Computed values

[r²SCAN] Ti₆GaN (101̄1) (No. 148), Ti termination above Ti and Ti: workfunction = 3.44 eV
[r²SCAN] kagome iron monostannide (0001), Fe₃Sn termination above 2 Sn: workfunction = 4.72 eV [lab value: FeSn (hexagonal kagome (alternating Fe3Sn and Sn2 layers), P6/mmm): work function = 4.1 eV (film, (0001) face, secondary electron cut-off photoemission)]
[r²SCAN] Sc₄Sb₃Se (2 0 1) (No. 65), Sc₄Sb₃Se termination above Sc₄Sb₃Se: workfunction = 3.83 eV
[r²SCAN] BaPt2 (Fd-3m), (100) surface, ending in half a plane of Ba over 2 Pt: workfunction = 2.66 eV
[r²SCAN] UPt₄Au (1 0 0) (No. 216), half a layer of U termination above 2 Pt: workfunction = 3.98 eV
[r²SCAN] Cr₃GaN (1 0 0) (No. 115), Cr₂N termination above CrGa: workfunction = 3.92 eV
[r²SCAN] La4PtAu3 (Pmm2), (011) surface, ending in La over La and Pt: workfunction = 2.73 eV
[r²SCAN] Sc₆Ir₇Al₁₆ (1 0 0) (No. 225), half a layer of Al termination above 4 Al and Sc: workfunction = 4.08 eV